Calculated properties

r²SCAN+rVV10 run on Ge3Sc2Se3Te3 in R3m finished: density of states within about 0.4 eV of the Fermi energy = 0.199 states/eV per atom
HSE06 run on kyanite (Al2SiO5) in P-1, +1.5% uniaxial strain parallel to [010] finished: lattice parameter a = 5.568 Å, lattice constant b = 7.232 Å, cell parameter along the c axis = 7.835 Å, ρ = 3.634 g/cm³, average nearest-neighbor distance ⟨d_NN⟩ = 1.716 Å, d_min(Al–first shell) = 1.816 Å [measured: Al2SiO5 (P-1): a = 7.126, b = 7.852, c = 5.572 Å (single crystal, single-crystal X-ray diffraction, on the paper's own axes); unstrained Al2SiO5 (kyanite, P-1): density 3.6 g/cm³]
PBEsol run on CdHfO3 in R32, R3 ordering, 12% unlike pairs finished: E − E(R-3 ordering) = 155.0 meV atom⁻¹
rSCAN run on TiRh in P4/mmm, -1.5% uniaxial strain parallel to [001] (remark: doubtful: the average over energy may be far from the value at the Fermi level itself, and can even change the other way) finished: density of states within about 0.2 eV of the Fermi energy = 1.234 states/eV per atom
r2SCAN run on Zr3V3Ir2 in Pmm2 finished: atomic volume = 16.6 Å3/atom
r2SCAN run on AgInTe2 in Pca21 finished: threshold energy for strong absorption (10 per micrometer) = 1.509 eV, 589 nm reflectivity = 30.50 %, n at 589 nm = 3.081, optical constant k at λ = 589 nm = 1.038, n at 193 nm = 1.370, optical constant k at λ = 193 nm = 1.987 [measured: AgInTe2 (chalcopyrite, I-42d): refractive index 3.4]
r2SCAN run on Nb6MgPd3 in Amm2 finished: atomic volume = 17.1 Å3/atom
LDA+U run on Cs2CuRhF6 in Fm-3m finished: calculated min. direct gap = 1.220 eV
PBEsol run on NpAlGa in P3m1 finished: formation enthalpy = -0.04 eV per atom
SevenNet-l3i5 (machine-learned potential) run on CaH2 in P42/mnm finished: formation enthalpy = -0.45 eV per atom [measured: CaH2 (orthorhombic, Pnma): formation enthalpy -181.5 kJ/mol]
rVV10 run on C10H8N2S2 in P21/c, pressure: 3 GPa finished: CBM effective mass = 1.15 m0
PBEsol run on NiCoGe in I4mm (remark: doubtful) finished: density of states within about 0.2 eV of the Fermi energy = 0.937 states/eV per atom, maximum local spin moment = 0.353 μ_B
r2SCAN run on AlGaWO6 in P-31c finished: formation enthalpy = -2.41 eV per atom
PET-OMat-S (machine-learned potential) run on beta-MoGe2 in I4/mmm, uniaxial ε_[100] = +3%, ε_⊥ = 0 finished: strain energy = 11.69 meV atom⁻¹, axial stress under uniaxial loading (tensile positive) = 7.862 GPa
HISS run on HfZrNi4 in P-3m1 finished: atomic volume = 13.5 Å3/atom
PET-MAD-S 1.6 (machine-learned potential) run on Fr4MgP2 in R-3m finished: lowest optical phonon frequency at Γ (imaginary shown as negative) = 23.79 cm^-1